First-principles data

Formula & Symmetry & System & Method & Remark & Volume per atom [Å³/atom] & experiment \\
\hline
HfAu2 & I4/mmm & at 4 GPa & MACE-MPA-0 (machine-learned potential) & - & 18 & - \\
Ta$_2$O$_5$ & Pmmn & - & PBE & - & 14 & Ta2O5 (Pmmm): volume 12.73 Å³/atom (diffraction) \\
MnFeNi & P3m1 & - & PET-OMAD-S (machine-learned potential) & - & 10 & - \\
WMo3Te8 & Imm2 & - & rev-vdW-DF2 & - & 25 & - \\
In & Fm-3m & - & SCAN & - & 26 & In (I4/mmm): volume 26.02 Å³/atom (diffraction) \\
ZrTiSi$_4$ & Amm2 & at 8 GPa & CHGNet 0.3.0 (machine-learned potential) & - & 15 & - \\
Sr$_2$SnTiO$_6$ & I4/m & - & PBEsol & - & 13 & - \\
GeSnO4 & Cmmm & - & PET-OMAD-S (machine-learned potential) & - & 11 & - \\
MgCl$_2$ & I-42d & - & PBE & - & 33 & MgCl2 (P-3m1): volume 22.68 Å³/atom (diffraction) \\
AgInAsCl & P3m1 & +1% biaxial strain in the (0001) plane & r2SCAN & - & 28 & - \\
LaNi$_2$Zn & P6$_3$/mmc & (10-10) biaxial strain, ε = +1.5% & PBE & - & 17 & - \\
Cs$_2$SrV$_4$O$_{12}$ & P4/mmm & -1.5% [001] uniaxial strain & r2SCAN & - & 18 & unstrained Cs2SrV4O12 (P4/mmm): volume 18.40 Å³/atom (diffraction) \\
Pb$_3$Ge$_2$Se$_5$ & R-3m & at 2 GPa & PET-OMat-S (machine-learned potential) & - & 26 & - \\
CuGaF2Cl2 & P4mm & - & PBE+D3(BJ) & doubtful & 20 & - \\
Cd$_4$Ca$_4$As$_3$PCl$_4$ & P-6m2 & (0001) biaxial strain, ε = +0.5% & PET-OMAD-S (machine-learned potential) & - & 28 & - \\
RhSb$_3$ & Im-3 & - & MACE-MPA-0 (machine-learned potential) & - & 26 & volume 24.59 Å³/atom (diffraction) \\
InBN2 & P3m1 & - & SevenNet-l3i5 (machine-learned potential) & - & 11 & - \\
Pt6GeSi2 & P-6 & +3% biaxial strain in the (0001) plane & rev-vdW-DF2 & - & 15 & - \\
h-BN & P63/mmc & +0.5% biaxial strain in the (0001) plane & r2SCAN+rVV10 & - & 9 & unstrained BN (P63/mmc): volume 9.04 Å³/atom (diffraction) \\
InAlO$_3$ & R-3 & - & WC & - & 11 & - \\
CoNiRu & Imm2 & - & PBEsol & - & 11 & - \\
BaRhAgAs2 & I-4m2 & - & PBE & - & 23 & - \\
Cd3InScO6 & R3m & at 10 GPa & PET-OMAD-S (machine-learned potential) & - & 14 & - \\
InCu$_3$O$_2$ & Pmma & - & MACE-MPA-0 (machine-learned potential) & - & 16 & - \\
PbTiO$_2$Se & P4/mmm & - & MACE-MPA-0+D3(BJ) (machine-learned potential) & - & 16 & - \\
rock-salt CdO & - & - & PBE & - & 14 & volume 12.94 Å³/atom (diffraction) \\
MgCd4O5 & P63mc & - & PET-MAD-S 1.6 (machine-learned potential) & - & 15 & - \\
Al$_4$P$_3$As & Amm2 & - & GFN1-xTB (tight binding) & - & 21 & - \\
ZrSiO4 & P2 & - & rigid-ion Morse (force field) & - & 17 & ZrSiO4 (I41/amd): volume 10.86 Å³/atom (diffraction) \\
WIrCoAl & P4mm & - & PBE & - & 13 & - \\
1T-SnSe2 & P-3m1 & -2% biaxial strain in the (0001) plane & PBE+D3(BJ) & - & 25 & unstrained SnSe2 (P-3m1): volume 25.74 Å³/atom (diffraction) \\
Ru3Sb4 & C2/m & +0.75% uniaxial strain along [010] & PET-OMAD-S (machine-learned potential) & - & 19 & - \\